Simulation summary

DFT (LDA) predicts that ScGa2Al3N6 in P1 has a computed band gap of 3.12 eV.
WC gives a sheet of GaS a computed band gap of 2.35 eV.
r2SCAN+rVV10 predicts that ordered HfSe₀.₇₅S₁.₂₅ in Cm, monoclinic has a computed band gap of 0.90 eV.
PBE+D3(BJ) gives an ultrathin sheet of beta-GaSe in P6₃/mmc, hexagonal (2-layer slab) a computed band gap of 1.53 eV. In experiments on GaSe (P63/mmc), the optical gap is 3.3 eV (nanostructure, 1 layer, cathodoluminescence).
DFT-PBE predicts that wurtzite InP in P6₃mc, hexagonal has a computed band gap of 0.50 eV. Experiment gives InP (P63mc) a band gap of 1.42 eV (nanostructure, 300 K, photoluminescence).
HSE06@PBE predicts that KMgBi(100) in P4/nmm, tetragonal (9.7 Å thin film) has a computed band gap of 0.99 eV. Measurements on bulk KMgBi (P4/nmm) find a band gap of 0.02 eV (single crystal, 5.2 K, scanning tunnelling spectroscopy).
PBE0@PBE predicts that the (100) surface of CaCdF4 in Pmmn (5.8 Å film) has a computed band gap of 6.50 eV.
DFT-r2SCAN gives a (11-20) film of Al4C2Si (about 7 Å thick (on the ordered crystal's own axes)) a computed band gap of 0.49 eV.